Calculated properties

We ran PET-OMAD-S (machine-learned potential) on In2Ga2AlSb5 in I-4m2 (remark: without LO-TO splitting) and found that its top optical phonon is 312 cm⁻¹. We ran PBEsol on Pd3CuNi2In6 in R-3 (in the Pd3CuAu2In6 lattice) (remark: without LO-TO splitting) and found that its top optical phonon is 183 cm⁻¹. We ran PBEsol on Sr3Ag2Cu2P4 in P-3m1 and found that its density of states within about 0.4 eV of the Fermi level is 0.380 states/eV per atom. When BaLaAu2Sn2 in P-3m1 is calculated with PBEsol+SOC, the calculated band gap is 0.00 eV. We ran HSE06+D3(BJ) on GaS in R3m and found that its calculated band gap is 2.35 eV. Experimentally, GaS (3-layer polytype, R3m) has a band gap of 2.53 eV (nanostructure, optical). When MnFeIn2 in P4/mmm is calculated with MS-PBEl, the net moment is 1.46 μB per atom. We ran TM on CuPt-ordered Ga2PAs and found that its energy of formation is -0.33 eV per atom. When GeSiC in P3m1 (uniaxial strain ∥ [0001]: -3%) is calculated with r2SCAN, the lowest optical phonon at the zone centre (negative if imaginary) is 88.70 cm⁻¹. When MgFe2SiP in I4mm is calculated with PBEsol, the energy of formation is -0.54 eV per atom. We ran LDA on CaTlInBrCl3 in Cm (remark: doubtful: it includes the strain energy of another functional's geometry) and found that its energy of mixing from CaTlInBr4 and CaTlInCl4 in the Cm structure is 7.821 meV/atom. When NaCd2GaSe4 in Pmn2_1 is calculated with HSE06, the energy of formation is -0.87 eV per atom. We ran HSE12 on ZrPtS2Se2 in P-3m1 and found that its calculated band gap is 0.99 eV. When Sr2Au2NiO2Se2 in I4/mmm is calculated with PBEsol, the energy of formation is -1.19 eV per atom. When Mg3Sc3Rh2 in P-62m is calculated with PBEsol, the bulk modulus is 83 GPa. We ran PBEsol on BaCuSi2P3 in P2_1/m (remark: without LO-TO splitting) and found that its top optical phonon is 511 cm⁻¹. We ran MACE-MPA-0+D3(BJ) (machine-learned potential) on CuAlSe2 in Pm (at 0.5 GPa) (remark: without LO-TO splitting) and found that its top optical phonon is 334 cm⁻¹. We ran PET-OMat-S (machine-learned potential) on SrS3 in P-42_1m and found that its energy of formation is -1.00 eV per atom. When RhSi2 in Fm-3m is calculated with WC, the lowest optical phonon at the zone centre (negative if imaginary) is 268.2 cm⁻¹. We ran PET-MAD-S 1.6 (machine-learned potential) on Zr2Al3 in P4/m and found that its volume is 18.6 Å³ per atom. When Pt3Al in Pm-3m (-0.75% uniaxial strain along [111]) is calculated with PBEsol, the volume is 14.5 Å³ per atom. We ran HSE06 on Rb2AuCl in R-3m and found that its energy of formation is -1.12 eV per atom. When AlGa3S4Te2 in Cm is calculated with r2SCAN (remark: doubtful), the mean electron mass is 0.42 electron masses. When Sn2TiS2Se4 in P3m1 is calculated with PET-OMAD-S+D3(BJ) (machine-learned potential), the bulk modulus is 47 GPa. When TiPd2 in I4/mmm (uniaxial strain ∥ [100]: +2%) is calculated with PET-OMAD-S (machine-learned potential), the energy relative to the unstrained cell is -0.808 meV/atom and the uniaxial stress, positive in tension is -0.783 GPa.